{"compound": "orthorhombic Sc4ZnS2", "space_group": "Cmcm", "system": "gap: HSE06", "method": "an index that was given by hand", "remark": "with an index that was given by hand", "mask ΔBF between two pitches [nm]": 13.4, "thickness giving an optical density (OD) of 3 at a wavelength of 193 nm [nm]": 73, "dense-line contrast of the mask [%]": 94.7, "thin-film refractive index (n) at λ = 193 nm": 1.02, "extinction coefficient k of the film at 193 nm": 1.54}
{"compound": "tetragonal FePt2", "space_group": "I4/mmm", "method": "r²SCAN+rVV10", "average volume per atom [Å³ per atom]": 14.2}
{"compound": "orthorhombic YNi4Ge2 (0 0 1)", "space_group": "Pnma", "system": "NSP calculation", "method": "r2SCAN meta-GGA", "electron work function [eV]": 4.05}
{"compound": "tetragonal RbLa2Mn2O7", "space_group": "I4/mmm", "method": "r²SCAN+U", "average volume per atom [Å³ per atom]": 12.9}
{"compound": "monoclinic Pd5B2", "space_group": "C2/c", "method": "r2SCAN meta-GGA", "r2SCAN electron-phonon resistivity at 300 K in the lowest-resistivity direction [uOhm cm]": 17.51}
{"compound": "monoclinic La2FeGaO6", "space_group": "P21/c", "method": "r²SCAN+U", "crystallographic density D_x [g/cm3]": 6.88, "energy above the lowest-energy combination of other phases [meV per atom]": 11}
{"compound": "trigonal HfTi2C3 (01-12)", "space_group": "P-3m1", "method": "r2SCAN meta-GGA", "surface energy per unit area [J/m2]": 1.76}
{"compound": "hexagonal Ca2Pt6Si", "space_group": "P63/mmc", "method": "r2SCAN meta-GGA", "magnetic moment per atom [μ_B/atom]": 0.00}
{"compound": "monoclinic HgTe2O2F10", "space_group": "C2/c", "method": "r²SCAN+rVV10", "crystallographic density D_x [g/cm3]": 5.06, "energy above the lowest-energy combination of other phases [meV per atom]": -11, "E_coh [eV/atom]": 3.27}
{"compound": "rhombohedral Hf4N3", "space_group": "R-3m", "method": "r2SCAN meta-GGA", "r2SCAN electron-phonon resistivity at 300 K in the lowest-resistivity direction [uOhm cm]": 27.35, "resistivity anisotropy ρ_max/ρ_min (r2SCAN)": 1.45, "phonon-limited resistivity at 77 K from the Ziman formula (r2SCAN) [uOhm cm]": 4.16, "phonon-limited (1/ρ)(dρ/dT) at T = 300 K from r2SCAN [% per K]": 0.419, "Drude scattering time τ at 300 K [fs]": 7.87, "r2SCAN plasma frequency [eV]": 4.25}
{"compound": "rhombohedral Ca2AsCl (0001)", "space_group": "R-3m", "method": "r²SCAN+rVV10", "ionisation energy [eV]": 4.19}
{"compound": "calcite-type gallium borate", "method": "HSE06 hybrid DFT", "a-axis lattice thermal conductivity at 300 K (BTE, HSE06) [W/mK]": 15.54, "κ_L along b at 300 K (BTE, HSE06) [W/mK]": 15.54, "κ_L,c (300 K, BTE, HSE06) [W/mK]": 15.87, "phonon MFP at 50% of cumulative κ_L at 300 K from the HSE06 Boltzmann transport equation [nm]": 35.4, "Tr(κ_L)/3 of the isotope-pure crystal at 300 K from the phonon Boltzmann equation with HSE06 [W/mK]": 15.94, "relative weight of the four-phonon channel in the scattering of phonons that carry heat, from HSE06-based Boltzmann transport at 300 K [%]": 2.9}
{"compound": "tetragonal AgInSnSe4", "space_group": "I-4", "method": "Boltzmann equation in r²SCAN+rVV10", "coherence fraction κ_C/(κ_P + κ_C) at 300 K from r2SCAN BTE calculations [%]": 2.70, "max/min LTC anisotropy at 300 K (DFT-r2SCAN + BTE)": 1.01, "lattice thermal conductivity along the least conductive direction at 300 K (BTE, r2SCAN) [W/mK]": 2.01, "mean phonon Γ/ω at 300 K (r2SCAN BTE) [%]": 1.83, "average lattice thermal conductivity at 300 K from the Boltzmann transport equation with r2SCAN [W/mK]": 2.02, "experimental value": "AgInSnSe4 (alloy, I-42d): thermal conductivity 0.47 W/(m K) (295 K)"}
{"compound": "ZnInAlSe4", "space_group": "I-4", "method": "r2SCAN meta-GGA", "incompressibility [GPa]": 39}
{"compound": "rhombohedral SnV6O12", "space_group": "R-3", "method": "r2SCAN meta-GGA", "calculated bandgap [eV]": 0.00}
{"compound": "Gd5Te7", "space_group": "P-1", "system": "temperature: 300", "method": "Boltzmann equation in r²SCAN", "remark": "without scattering by electrons or spins; metallic, and in good metals electrons carry most of the heat; the lattice part leaves out scattering by electrons, so may be too high", "average lattice thermal conductivity at 300 K from the Boltzmann transport equation with r2SCAN [W/mK]": 2.45, "lowest directional κ_L at 300 K (r2SCAN) [W/mK]": 1.88, "ratio of the largest to the smallest principal lattice thermal conductivity at 300 K calculated with r2SCAN": 1.54}
{"compound": "AlCrCl6", "space_group": "C2", "method": "r²SCAN+U+rVV10", "remark": "without scattering by spins", "r2SCAN+U phonon thermal conductivity in the a direction at 300 K from Boltzmann transport theory [W/mK]": 10.29, "κ_lat,b (300 K, BTE, r²SCAN+U) [W/mK]": 10.15, "average lattice thermal conductivity of the isotopically pure crystal at 300 K (BTE, r2SCAN+U) [W/mK]": 7.37, "highest directional κ_L at 300 K (vdW-corrected r²SCAN+U) [W/mK]": 10.3}
{"compound": "tetragonal NiAs2O4", "space_group": "P42/mbc", "method": "r2SCAN meta-GGA", "rigidity modulus [GPa]": 31, "tensile modulus [GPa]": 81}
{"compound": "Ca3Si9B36C", "space_group": "R3m", "method": "r2SCAN meta-GGA", "magnetic moment per atom [μ_B/atom]": 0.00}
{"compound": "cubic Tb5Mg24", "space_group": "I-43m", "method": "r2SCAN meta-GGA", "remark": "4f moments left out", "magnetic moment per atom [μ_B/atom]": 0.00}
{"compound": "orthorhombic Ca3Au", "space_group": "Pnma", "method": "r2SCAN meta-GGA", "crystallographic density D_x [g/cm3]": 4.01, "energy above the lowest-energy combination of other phases [meV per atom]": 2, "E_coh [eV/atom]": 2.92, "D(E_F) [per eV per atom]": 0.87}
{"compound": "tetragonal Mn2Sb", "space_group": "P4/nmm", "method": "r²SCAN+DMFT at 600 K with no U on the anions and a fixed double counting", "DMFT luminous transmittance of a 10 nm thick metallic film [%]": 29, "calculated paramagnetic-state gap in the dynamical mean-field theory calculation of optical properties [eV]": 0.0, "DMFT optical spectral weight below 0.5 eV relative to band theory [%]": 42, "optical absorption coefficient α at λ = 5000 nm (DMFT) [per μm]": 18.0, "DMFT reflectance at 5000 nm [%]": 76, "solar-weighted absorptance of a smooth, flat surface from dynamical mean-field theory [%]": 48.2}
{"compound": "GeAs2S4", "space_group": "R-3m", "method": "Meep, on r²SCAN with the gap of HSE06", "wire-grid polarizer extinction ratio at 193 nm [dB]": 9.8, "TM transmittance of the wire-grid polarizer at 193 nm [%]": 25}
{"compound": "BaYAgSe3", "space_group": "Cmcm", "method": "a photodiode's simulation (drift-diffusion, with HSE06's gap and carriers and r²SCAN+rVV10's spectrum)", "remark": "for evenly absorbed light, since the calculation absorbs none", "PD bandwidth [GHz]": 2.16, "photocurrent density at saturation [A/cm²]": 684.4}
{"compound": "trigonal Ca2TeCl2", "space_group": "P-3m1", "method": "Boltzmann equation in r²SCAN+rVV10", "coherence fraction κ_C/(κ_P + κ_C) at 300 K in vdW-corrected r2SCAN [%]": 10.32, "max/min LTC anisotropy at 300 K (DFT-r2SCAN + BTE)": 1.13, "lattice thermal conductivity along the least conductive direction at 300 K (BTE, r2SCAN) [W/mK]": 2.00, "average frequency-normalised phonon broadening at 300 K from r2SCAN including dispersion interactions [%]": 4.9, "average lattice thermal conductivity at 300 K from the Boltzmann transport equation with r2SCAN [W/mK]": 2.09}
{"compound": "tetragonal Ca3SnTe4", "space_group": "P4/mmm", "method": "Boltzmann equation in r²SCAN", "coherence fraction κ_C/(κ_P + κ_C) at 300 K from r2SCAN BTE calculations [%]": 8.11, "max/min LTC anisotropy at 300 K (DFT-r2SCAN + BTE)": 2.05, "lattice thermal conductivity along the least conductive direction at 300 K (BTE, r2SCAN) [W/mK]": 1.29, "mode-averaged phonon linewidth normalized by frequency at 300 K with the r2SCAN meta-GGA [%]": 4.0, "mean phonon thermal conductivity at 300 K calculated with the r2SCAN functional [W/mK]": 2.2}
{"compound": "Ho3Ni6Ga2", "space_group": "Im-3m", "method": "phonons alone in r²SCAN, at 300 K", "electron mean free path λ at 300 K (r2SCAN) [nm]": 3.2}
{"compound": "cubic Sn3Te4", "space_group": "Pm-3m", "method": "r2SCAN meta-GGA", "E_f [eV/atom]": -0.08}
{"compound": "orthorhombic FeB (iron monoboride)", "space_group": "Cmcm", "method": "r²SCAN+rVV10", "average volume per atom [Å³ per atom]": 8.0, "experimental value": "FeB (Pnma): volume 8.23 Å³/atom (300 K, diffraction)"}
{"compound": "Y5Te8", "space_group": "C2/m", "system": "(20-1) surface", "method": "r²SCAN+rVV10", "electron work function [eV]": 4.57}
{"compound": "orthorhombic Sc4SbS2", "space_group": "Cmcm", "method": "r²SCAN, from the optical spectrum", "conduction-electron plasma energy [eV]": 2.12}
{"compound": "Ni9SiSb2", "space_group": "R-3m", "method": "r2SCAN meta-GGA", "crystallographic density D_x [g/cm3]": 9.31, "energy above the lowest-energy combination of other phases [meV per atom]": 73, "E_coh [eV/atom]": 4.46, "D(E_F) [per eV per atom]": 0.50}